Calculated properties

| Crystal | Space group | System | experiment | Method | Remark | Result |
|---|---|---|---|---|---|---|
| Ru<sub>4</sub>FeSi<sub>5</sub> | R-3m, #166 | - | - | r²SCAN | - | ρ 8.31 g/cm3; E<sub>hull</sub> (compound itself excluded from the hull) 46 meV per atom; atomisation energy per atom 5.86 eV atom⁻¹; density of states at the Fermi energy 0.12 per eV per atom |
| calcium peroxide | C2/c, #15 | - | CaO2 (I4/mmm): formation enthalpy = -661 kJ/mol (298 K) | r²SCAN | - | formation enthalpy -2.16 eV atom⁻¹ |
| perovskite-type Rh<sub>3</sub>LuB | - | - | volume = 14.16 Å³/atom (diffraction) | PBE | - | mean atomic volume 14.5 Å^3/atom |
| HF with trifluoroacetic acid, 120 °C, 20000 Pa | - | - | - | PBE-D3 | the pressure is the additive's, beside 1,000 Pa of HF | helper-assisted transition-state energy on nitride -0.64 eV; additive-assisted fraction of the nitride etch rate 1; log10 of the nitride etching rate in nm min⁻¹ 2.79; log10 selectivity towards nitride 8.24 |
| AgPt<sub>6</sub>Mg | Fm-3m, #225 | - | - | PBE | - | computed E<sub>gap</sub> 0.00 eV |
| dicalcium plumbide | Pnma, #62 | - | - | rev-vdW-DF2 | - | mean atomic volume 31.5 Å^3/atom |
| Pt2AuGa | P4/mmm | (102) surface | - | r²SCAN | - | surface energy γ 1.22 J/m^2 |
| Cd<sub>2</sub>BaSb<sub>2</sub> | P-3m1, #164 | (0001) facet | - | r2SCAN+rVV10 | - | surface energy γ 0.51 J/m^2 |
| Sc<sub>2</sub>BBr<sub>2</sub> | R-3m, #166 | - | - | rev-vdW-DF2 | - | magnetic moment 0.00 μB per atom |
| V<sub>2</sub>NbTaO<sub>10</sub> | P2<sub>1</sub>/c, #14 | interstitial hydrogen atom (H<sub>i</sub>) | - | r2SCAN+rVV10, against HSE06's band edges | - | donor level of interstitial hydrogen below the conduction-band minimum 0.19 eV; energy separation between the deepest defect level and the nearest band edge 0.19 eV |
| Be<sub>4</sub>LaKN<sub>4</sub> | I4/mcm, #140 | - | - | r²SCAN | - | magnetic moment 0.00 μB per atom |
| ThSiTe | I4/mmm, #139 | - | - | r2SCAN+rVV10 | - | mean atomic volume 26.6 Å^3/atom |
| RhSbO<sub>4</sub> | I4<sub>1</sub>md, #109 | (100) facet | - | r2SCAN+rVV10 | - | surface energy γ 1.60 J/m^2 |
| Rh<sub>7</sub>Si<sub>6</sub>Te<sub>8</sub> | P2<sub>1</sub>/c, #14 | - | - | r2SCAN+rVV10 | - | mean atomic volume 19.5 Å^3/atom |
| AuPdDySi<sub>2</sub> | I-4m2, #119 | - | - | r²SCAN | - | mean atomic volume 17.5 Å^3/atom |
| RuCoP | Pnma, #62 | - | - | PBEsol | - | mean atomic volume 11.3 Å^3/atom |